Computed values

Crystal  Space group  Theory  Remark  Result  measured
NiO  R-3m  WC  -  G_VRH 75.04 GPa; Young's modulus (Voigt–Reuss–Hill average) 201.9 GPa; stiffness matrix element C11 343.6 GPa; stiffness matrix element C12 169.0 GPa; stiffness matrix element C13 174.9 GPa; stiffness matrix element C33 252.5 GPa  shear modulus = 89.5 GPa (trigonal, single crystal, 300 K, Hill average from single-crystal constants, ultrasonic pulse), Young's modulus = 231.9 GPa (single crystal, 298 K, Voigt-Reuss-Hill average of measured pseudocubic elastic constants)
ordered Zr0.5Ti0.5VN2  P2/m, no. 10  MACE-MPA-0 (machine-learned potential)  -  G_VRH 109.6 GPa; Young's modulus (Voigt–Reuss–Hill average) 286.1 GPa; Voigt-Reuss-Hill Poisson ratio ν_VRH 0.305; speed of sound (longitudinal, polycrystalline) 7.848 km s⁻¹; transverse elastic wave velocity in the polycrystal 4.159 km s⁻¹; Debye temperature from elastic constants 648.3 K  -
ZrHf2C2N  P3m1  MACE-MPA-0 (machine-learned potential)  -  G_VRH 186.6 GPa; Young's modulus (Voigt–Reuss–Hill average) 455.5 GPa; stiffness matrix element C11 524.9 GPa; stiffness matrix element C12 152.0 GPa; stiffness matrix element C13 150.0 GPa; stiffness matrix element C33 492.0 GPa  -
PdAu2In3  Cmmm, no. 65  PET-OMAD-S (machine-learned potential)  doubtful: it relaxed to a cell whose proportions differ from the given one's by over 8%  G_VRH 20.11 GPa; Young's modulus (Voigt–Reuss–Hill average) 55.17 GPa; Voigt-Reuss-Hill Poisson ratio ν_VRH 0.372; speed of sound (longitudinal, polycrystalline) 2.938 km s⁻¹; transverse elastic wave velocity in the polycrystal 1.327 km s⁻¹; Debye temperature from elastic constants 162.8 K  -
LiAgCl2  P3m1  PET-OMat-S (machine-learned potential)  -  G_VRH 5.35 GPa; Young's modulus (Voigt–Reuss–Hill average) 14.94 GPa; stiffness matrix element C11 27.29 GPa; stiffness matrix element C12 18.46 GPa; stiffness matrix element C13 22.49 GPa; stiffness matrix element C33 41.90 GPa  -
ordered In0.5Ga0.5P0.75Sb0.25  Amm2, no. 38  PET-OMAD-S (machine-learned potential)  -  G_VRH 29.70 GPa; Young's modulus (Voigt–Reuss–Hill average) 76.81 GPa; Voigt-Reuss-Hill Poisson ratio ν_VRH 0.293; empirical-model Hv 4.485 GPa; speed of sound (longitudinal, polycrystalline) 4.549 km s⁻¹; transverse elastic wave velocity in the polycrystal 2.461 km s⁻¹  -
SiHfCN  P4/mmm  MACE-MPA-0 (machine-learned potential)  -  G_VRH 112.1 GPa; Young's modulus (Voigt–Reuss–Hill average) 288.4 GPa; stiffness matrix element C11 422.2 GPa; stiffness matrix element C12 82.75 GPa; stiffness matrix element C13 161.9 GPa; stiffness matrix element C33 366.9 GPa  -
Hf2Ta3N5  R-3m, no. 166  PET-OMat-S (machine-learned potential)  -  G_VRH 85.43 GPa; Young's modulus (Voigt–Reuss–Hill average) 233.1 GPa; stiffness matrix element C11 399.2 GPa; stiffness matrix element C12 206.8 GPa; stiffness matrix element C13 257.5 GPa; stiffness matrix element C33 338.4 GPa  -
RbZn4As3  P4/mmm, no. 123  DFT (PBEsol)  -  G_VRH 19.79 GPa; Young's modulus (Voigt–Reuss–Hill average) 50.51 GPa; stiffness matrix element C11 92.17 GPa; stiffness matrix element C12 17.46 GPa; stiffness matrix element C13 19.85 GPa; stiffness matrix element C33 51.39 GPa  -
Sr2CdReO6  Fm-3m, no. 225  SevenNet-l3i5 (machine-learned potential)  -  G_VRH 17.45 GPa; Young's modulus (Voigt–Reuss–Hill average) 50.04 GPa; stiffness matrix element C11 206.2 GPa; stiffness matrix element C12 86.34 GPa; stiffness matrix element C44 5.01 GPa; Voigt-Reuss-Hill Poisson ratio ν_VRH 0.434  -
NiCo2Te4  Fd-3m, no. 227  PET-OMat-S (machine-learned potential)  -  G_VRH 31.09 GPa; Young's modulus (Voigt–Reuss–Hill average) 83.26 GPa; stiffness matrix element C11 135.8 GPa; stiffness matrix element C12 61.22 GPa; stiffness matrix element C44 27.54 GPa; Voigt-Reuss-Hill Poisson ratio ν_VRH 0.339  -
ordered Hg0.5Zn0.5S  Cm, no. 8  Stillinger-Weber (force field)  -  G_VRH 25.62 GPa; Young's modulus (Voigt–Reuss–Hill average) 69.31 GPa; Voigt-Reuss-Hill Poisson ratio ν_VRH 0.353; speed of sound (longitudinal, polycrystalline) 4.290 km s⁻¹; transverse elastic wave velocity in the polycrystal 2.046 km s⁻¹; Debye temperature from elastic constants 243.1 K  -
ZrSi5C4Ge2  Pmm2  PET-OMat-S (machine-learned potential)  -  G_VRH 38.91 GPa; Young's modulus (Voigt–Reuss–Hill average) 106.2 GPa  -
ordered In0.4Ga0.6N  R3m, no. 160  MACE-MPA-0 (machine-learned potential)  -  G_VRH 63.76 GPa; Young's modulus (Voigt–Reuss–Hill average) 163.6 GPa; stiffness matrix element C11 224.4 GPa; stiffness matrix element C12 74.88 GPa; stiffness matrix element C13 62.46 GPa; stiffness matrix element C33 286.3 GPa  -
TiNbSi2  Immm  PET-OMat-S (machine-learned potential)  -  G_VRH 69.29 GPa; Young's modulus (Voigt–Reuss–Hill average) 180.5 GPa; Voigt-Reuss-Hill Poisson ratio ν_VRH 0.302; speed of sound (longitudinal, polycrystalline) 6.782 km s⁻¹; transverse elastic wave velocity in the polycrystal 3.610 km s⁻¹; Debye temperature from elastic constants 482.9 K  -
c-silicon  -  DFT (PBE)  -  G_VRH 62.67 GPa; Young's modulus (Voigt–Reuss–Hill average) 152.1 GPa; stiffness matrix element C11 152.5 GPa; stiffness matrix element C12 56.27 GPa; stiffness matrix element C44 74.79 GPa  shear modulus = 68.9 GPa, Young's modulus = 170 GPa (single crystal, LSI chip), C11 = 165 GPa (diamond, single crystal), C12 = 64 GPa (cubic, single crystal, 298 K, adiabatic), C44 = 80 GPa (single crystal, 300 K)